First-principles data

* ZnIn2S4 in Fd-3m, #227, +1.6% uniaxial strain along [111]: HSE06@PBE theoretical minimum direct band gap 2.515 eV [experimental value: unstrained ZnIn2S4 (hexagonal, P63mc): band gap = 2.4 eV (powder, UV-vis diffuse reflectance)]
* InS, freestanding sheet, +2.4% biaxial strain in its plane: PET-OMat-S (machine-learned potential) E(ε) − E(0) 8.528 meV per atom, avg. in-plane σ_2D (tension > 0) 1.625 N/m
* Ga2SeTe2 in R-3m: rev-vdW-DF2 D(E) averaged from about 0.2 eV below to about 0.2 eV above E_F 0.487 states/eV per atom
* InGaN2 in P3m1, +3.6% shear strain between [0001] and [1-100]: DFT-PBEsol (remark: without LO-TO splitting) maximum zone-center phonon frequency (no LO-TO splitting) 645 cm-1
* ordered Na0.5Li0.5AsF6 in R-3m, #166, at 4.5 GPa: HSE06@PBE theoretical band gap 7.53 eV
* ordered GeS0.5Te0.5 in Pm, #6, +1.5% shear strain between [001] and [010]: CHGNet 0.3.0 (machine-learned potential) (remark: without LO-TO splitting) maximum zone-center phonon frequency (no LO-TO splitting) 209 cm-1
* Na2LiAsO4 in P-6m2: DFT-PBE mass density 3.280 g/cm^3, nearest-neighbor distance averaged over all atoms 1.975 Å, lattice parameter a 3.479 Å, lattice constant c 9.266 Å, average As-site bond length (5 nearest neighbors) 1.884 Å
* PbSi5N8 in R-3m, #166: GFN1-xTB (tight binding) mean atomic volume 9.8 A^3/atom
* YCd4PO4 in P4/mmm, +0.8% biaxial strain in the (001) plane: CHGNet 0.3.0 (machine-learned potential) mean atomic volume 16.9 A^3/atom
* Ba3HfTi2O9 in P4mm, #99, -2% uniaxial strain along [001]: MACE-MPA-0 (machine-learned potential) E(ε) − E(0) 2.432 meV per atom, axial stress under uniaxial loading (tensile positive) -3.650 GPa
* ordered Ga0.5In0.5P0.5Sb0.5 in Pmm2, #25, +2% biaxial strain in the (001) plane, other dimensions held: DFT-PBEsol theoretical band gap 0.00 eV
* Ti3Ni3Al2 in Pm, -1% biaxial strain in the (001) plane: MEAM (force field) E(ε) − E(0) 2.137 meV per atom, ⟨σ_∥⟩ (tension positive) -2.441 GPa
* GeSi5 in C2/m, #12, -1% uniaxial strain along [001]: Tersoff (force field) E(ε) − E(0) 1.066 meV per atom, axial stress under uniaxial loading (tensile positive) -1.672 GPa
* CoRh2NiAl4 in I4mm, #107: r2SCAN+rVV10 (remark: doubtful: it includes the strain energy of another functional's geometry) heat of formation -0.84 eV per atom
* IrPtGeSi in Pm, #6, -1.5% biaxial strain in the (001) plane: PET-OMAD-S (machine-learned potential) mean atomic volume 14.9 A^3/atom
* ordered InAg2Cl2.5Br0.5 in P3m1, #156, +1% biaxial strain in the (10-10) plane: DFT-PBE lattice constant c 23.77 Å, mass density 3.893 g/cm^3, nearest-neighbor distance averaged over all atoms 2.722 Å, min. Ag–1NN distance 2.601 Å, longest Ag bond length in the first coordination shell 2.720 Å, out-of-plane strain normal to (10-10) -1.370 %
* ordered Sn0.5Ge0.5O in R-3m, #166: DFT-PBEsol (remark: doubtful: it includes the strain energy of another functional's geometry) heat of formation -0.81 eV per atom
* Mg2FeH6 in Fm-3m: DFT-PBEsol (remark: without LO-TO splitting) maximum zone-center phonon frequency (no LO-TO splitting) 1928 cm-1 [experimental value: highest zone-centre phonon = 1873 cm⁻¹ (Raman and inelastic neutron scattering)]
* AlB7P8 in Pmm2, #25: r2SCAN+D3(BJ) heat of formation 0.01 eV per atom
* Al2Se3 in P-3m1: HSE06@PBE theoretical minimum direct band gap 1.900 eV [experimental value: Al2Se3 (defect wurtzite, P63mc): band gap = 3.1 eV (300 K)]
* Ga5AlSb6 in Cm, #8: PET-OMat-S (machine-learned potential) θ_D from elastic constants 247.2 K
* Sr3HfMn2O9 in P4mm, -0.75% biaxial strain in the (001) plane: PET-OMat-S (machine-learned potential) (remark: doubtful) E(ε) − E(0) 1.379 meV per atom, ⟨σ_∥⟩ (tension positive) -2.364 GPa
* Na4Ti3V2O12 in P-3, #147: PBE+U mean atomic volume 11.4 A^3/atom
* 33R-SiC in R3m: DFT-HSE06 theoretical minimum direct band gap 4.170 eV [experimental value: SiC (3C, F-43m): smallest direct gap = 6.0 eV (298 K)]
* B2 PtAl: PET-OMAD-S (machine-learned potential) (remark: without LO-TO splitting) maximum zone-center phonon frequency (no LO-TO splitting) 225 cm-1
* PbSn4S5 in I4/mmm, +2% uniaxial strain along [110], other dimensions held: DFT-PBEsol nearest-neighbor distance averaged over all atoms 2.841 Å, min. S–1NN distance 2.822 Å, longest S bond length in the first coordination shell 2.956 Å
* HfWTi3C5 in R3m, #160: DFT-PBEsol D(E) averaged from about 0.2 eV below to about 0.2 eV above E_F 0.236 states/eV per atom
* YAl2N3 in Cmc21, #36, -2% uniaxial strain along [010]: HSE06@PBE theoretical minimum direct band gap 3.813 eV
* CuO in P42/mmc, #131, +1% uniaxial strain along [110]: PET-MAD-S 1.6 (machine-learned potential) lowest optical phonon frequency at Γ (imaginary shown as negative) 169.8 cm-1
* HfSi3O8 in C2, #5: DFT-PBEsol (remark: doubtful) orientationally averaged effective hole mass (harmonic average) 2.198 m_e
* antifluorite Mg2Si: MACE-MPA-0 (machine-learned potential) Hill shear modulus 32.66 GPa, E_VRH 80.37 GPa, second-order elastic constant C11 98.82 GPa, second-order elastic constant C12 25.11 GPa, second-order elastic constant C44 30.13 GPa, VRH Poisson's ratio 0.230 [experimental value: shear modulus = 47.6 GPa (single crystal, isotropic average of measured single-crystal elastic constants), Young's modulus = 110 GPa (resonant ultrasound), C11 = 121 GPa, C12 = 22 GPa (single crystal, 298 K, adiabatic), C44 = 46.4 GPa (300 K), Poisson's ratio = 0.18]
* ordered HgS0.5Se0.25Te0.25 in P3m1, #156, -3% biaxial strain in the (11-20) plane: PET-OMat-S (machine-learned potential) E(ε) − E(0) 10.03 meV per atom, ⟨σ_∥⟩ (tension positive) -1.634 GPa